DFT results

- RbCaSb, (100)-oriented slab, roughly 11 Å in thickness, outermost Ca sites occupied by Ba: r²SCAN theoretical band gap 0.97 eV
- Sc₄Rh₂CuZn (R3̄m), (101̄0)-oriented surface, 6.6 Å thin film: r²SCAN theoretical band gap 0.00 eV
- Pd3In (Pm-3m), (311) surface, 6.0 Å film: vdW-DF-C09 theoretical band gap 0.00 eV
- MnFeAs (P-62m), (10-10) surface, 21.4 Å film: HSE theoretical band gap 0.00 eV
- Y₂RuFe₃ (P6₃/mmc), (101̄0)-oriented surface, 8.7 Å thin film: HSE theoretical band gap 0.00 eV
- YWC₂ (Pnma), (110)-oriented surface, 7.2 Å thin film: GGA-PBEsol theoretical band gap 0.00 eV
- V₅Ni (Cmmm), (010)-oriented surface, 6.0 Å thin film: HSE theoretical band gap 0.00 eV
- PtCo₃Al₄ (P4/mmm): MVS theoretical band gap 0.00 eV
- PtCu₂ (P3̄m1), (101̄0)-oriented surface, 4.6 Å thin film: HSE theoretical band gap 0.00 eV
- rock-salt RaO, (110)-oriented surface, 16.0 Å thin film: r²SCAN theoretical band gap 1.61 eV
- ordered Hf₀.₅Ti₀.₅S₁.₅Se₀.₅ (P1): HSE06+D3(BJ) theoretical band gap 0.82 eV
- NbCoSi (F4̄3m): HSEsol theoretical band gap 1.56 eV
- Ca₂Pb (Pnma): DFT-LDA theoretical band gap 0.00 eV [observed: band gap = 0.46 eV (temperature dependence of resistivity)]
- MgAgBi (F-43m): r²SCAN theoretical band gap 0.00 eV
- Fe2Co5Si (Pbam), (100) surface, 9.6 Å film: GGA-PBEsol theoretical band gap 0.00 eV
- In₂SbAsS₆Se₂ (P1): HSE theoretical band gap 2.82 eV